Calculations on the (001) surface of Cu2As in P4/nmm (11.9 Å film) with revPBE yield a vacuum work function of 4.60 eV.
With HSE06, we obtain for a (100)-oriented surface of BiCuSeO in #129 (7.7 Å thick layer) a calculated bandgap of 1.29 eV. When bulk BiCuSeO (P4/nmm) is measured, the band gap is 0.82 eV (powder, infrared diffuse reflectance).
With PET-MAD-S 1.6+D3(BJ) (machine-learned potential), we obtain for a (100)-oriented surface of HfWO4 in #4 (9.9 Å thick layer) a surface energy of 1.60 J/m2.
Calculations on Bi3Te2S in #164 with PBE+D3(BJ) yield a cell parameter a of 4.315 angstrom and a c lattice constant of 23.14 angstrom. In the lab, Bi3Te2S (P-3m1) shows a = 4.316, c = 23.43 Å (sulphotsumoite).
With PBE, we obtain for Ba8HfZrO12 in R-3 (remark: doubtful: it includes the strain energy of another functional's geometry) an energy relative to the composition-weighted average of Ba4HfO6 and Ba4ZrO6 in their R-3c forms of 0.012 meV per atom.
With PBE+D3(BJ), we obtain for TiSnSSe3 in Cm a cell parameter a of 13.38 angstrom, a length of lattice vector b of 3.577 angstrom, a c lattice constant of 6.538 angstrom, a theoretical density of 5.274 g cm⁻³, a mean distance to the closest neighbouring atom of 2.547 angstrom and a β angle of the conventional unit cell of 118.8 deg.
Calculations on a (100)-oriented surface of TaMoC2 in #44 (7.4 Å thick layer) with r2SCAN yield a vacuum work function of 4.07 eV.
With PBE+D4, we obtain for a neutral P vacancy in Al2NP in R3m (28-atom cell, from the pure elements) (remark: doubtful: it includes the strain energy of another functional's geometry) a formation enthalpy of 1.06 eV.
With PBE+D3(BJ), we obtain for a nanosheet of AlVSe2S2 in #6 (thickness 1 layer) a cleaving energy of 0.46 J/m2.
With PBEsol, we obtain for CoCuAl2 in P4/mmm a cell parameter a of 2.853 angstrom and a c lattice constant of 5.926 angstrom.
Calculations on a (100)-oriented surface of CeAgCuGe2 in #119 (4.2 Å thick layer) with PBEsol (remark: doubtful) yield a vacuum work function of 3.83 eV.
With PBE+D3(BJ), we obtain for arsenic at the tellurium position (site 3 of 3) in ordered TiS0.5Se0.75Te0.75 in #156 (1/9 substitution) a cell parameter a of 3.448 angstrom, a c lattice constant of 25.61 angstrom, an avg. dopant–NN distance (3 neighbors) of 2.704 angstrom and a per-atom volume change ΔV/V0 of -1.513 %.